First-principles data

compound; symmetry; experiment; theory; result
BaCo2(AsO4)2; P-1; BaCo2(AsO4)2 (R-3): ordered moment 2.5 μB (single crystal, for Co, 1.8 K, VSM); HSE; sizes of the largest moments within atomic spheres (Co) 2.59 μB
SrMoO3; C2/m; -; HSE; sizes of the largest moments within atomic spheres (Mo) 0.96 μB